Calculated properties

LDA gives a sheet of WSeTe (remark: doubtful) an electron affinity (EA) of 3.80 eV.
LDA gives a sheet of GaTe (two layers, parallel, Te over Te) an electron affinity (EA) of 4.27 eV.
PBEsol gives SnGe3Se2S2 (space group Pm) (2 + 2 superlattice) an atomic volume of 22.0 Å³ per atom.
LDA gives a 2D sheet of VPO₃ (180°-twisted bilayer, O-on-O stacking) (remark: doubtful: the run may have ended in a false, metastable or unconverged electronic or spin state) a highest spin moment of any atom of 0.000 μB.
LDA gives a 2D sheet of Si₃H (180°-twisted bilayer, H-on-H stacking) an ionization potential of 4.73 eV.
PBE predicts that MgCdSe₂ (space group P3m1) has an atomic volume of 28.4 Å³ per atom.
r2SCAN+D4 gives a 2D sheet of BiSbSTe₂ (parallel bilayer, Te-on-Te stacking) (remark: doubtful) an ionization potential of 5.08 eV.
PBEsol gives a 2D sheet of MoSSe (two monolayers stacked with a 180° twist, selenium above sulfur) (remark: doubtful) an electron affinity (EA) of 5.09 eV.
r2SCAN+rVV10 predicts that WMoSe₂Te₂ (space group P3m1) has a calculated energy band gap of 0.85 eV.
PET-MAD-S 1.6 (machine-learned potential) predicts that Cd4S2TeSe (space group P-4m2) (1 + 1 superlattice) has an atomic volume of 28.5 Å³ per atom.
PBEsol predicts that 2H-copper(I) aluminate (space group P6₃/mmc) has an atomic volume of 9.9 Å³ per atom. In experiments on it, the volume is 9.99 Å³/atom (diffraction).
LDA predicts that a 2D sheet of GeGaSbTe₄ (two monolayers stacked with a 180° twist, tellurium above gallium) has a density of states within about 0.2 eV of the Fermi energy of 0.664 states/eV per atom.
r2SCAN predicts that Hf₂PtAl (space group Pmmm) has an atomic volume of 18.0 Å³ per atom.
SevenNet-l3i5 (machine-learned potential) predicts that epsilon-Ti2N (space group P42/mnm) has an atomic volume of 12.4 Å³ per atom. Experiment gives it a volume of 12.37 Å³/atom (diffraction).
PBEsol predicts that PdCoGeSi (space group Pm) has a ΔHf of -0.45 eV atom⁻¹.
PBE+D3(BJ) predicts that a 2D sheet of VSSe (bilayer, 0° twist, Se atop S) has a density of states within about 0.2 eV of the Fermi energy of 0.605 states/eV per atom, a spin polarization around the Fermi energy of 0.00 % and a highest spin moment of any atom of 0.514 μB.
PET-OMat-S (machine-learned potential) gives BAlSbAs (space group Pc) (2/2 SL) an atomic volume of 21.2 Å³ per atom.
PBE predicts that a 2D sheet of molybdenum(IV) sulfide has an electron affinity (EA) of 4.13 eV.
PBE gives AlBN₂ (space group P3m1) a conduction-band effective mass of 0.50 m_e.
r2SCAN predicts that W4GeSi7 (space group Imm2) has a ΔHf of -0.24 eV atom⁻¹.
PET-OMAD-S (machine-learned potential) gives Si₃CSn₂ (space group I-4m2) an atomic volume of 20.1 Å³ per atom.
r2SCAN+rVV10 gives a sheet of MnBi2Te4 (two layers, parallel, Te over Te) a net spin moment of 0.71 μB per atom.
PET-OMAD-S+D3(BJ) (machine-learned potential) gives HfSnCl₈ (space group P-1) (2/2 SL) an atomic volume of 25.3 Å³ per atom.
PET-OMat-S (machine-learned potential) gives MgPb₂ZnTe₄ (space group Cm) a ΘD (elastic) of 147.1 K.
PBE+D3(BJ) gives RbO (space group Immm) (remark: doubtful: it includes the strain energy of another functional's geometry) a ΔHf of -1.07 eV atom⁻¹. As measured, it has a formation enthalpy of -472 kJ/mol for Rb2O2 (298 K).
TPSS predicts that TaNbTiCN₂ (space group Pm) (1/1 SL) has a density of states within about 0.4 eV of the Fermi energy of 0.429 states/eV per atom.
PBEsol predicts that InGaAl₂O₆ (space group Cm) (1/1 SL) has a mean separation ⟨d⟩ between gallium and its 4 closest neighbors of 1.843 angstrom and a mean separation ⟨d⟩ between indium and its 4 closest neighbors of 2.119 angstrom.
LDA gives SnPbZrRuO6 (space group R3m) (1 + 1 superlattice) (remark: doubtful: it includes the strain energy of another functional's geometry) a ΔHf of -2.07 eV atom⁻¹.
PBE+D3(BJ) predicts that a 2D sheet of platinum(IV) selenide (bilayer, parallel stacking, Se above subsurface Se) has an ionization potential of 4.80 eV.
PET-OMAD-S+D3(BJ) (machine-learned potential) gives a 2D sheet of molybdenum(IV) selenide (two monolayers stacked with a 180° twist, selenium over hollow sites) a binding energy per unit area between the two layers of 0.825 J/m2.
PBEsol gives TaNbAsP (space group Imm2) a density of states within about 0.4 eV of the Fermi energy of 0.238 states/eV per atom.
SCAN gives a 2D sheet of tungsten(IV) telluride (bilayer, 0° twist, Te atop W) (remark: doubtful) an electron affinity (EA) of 3.66 eV.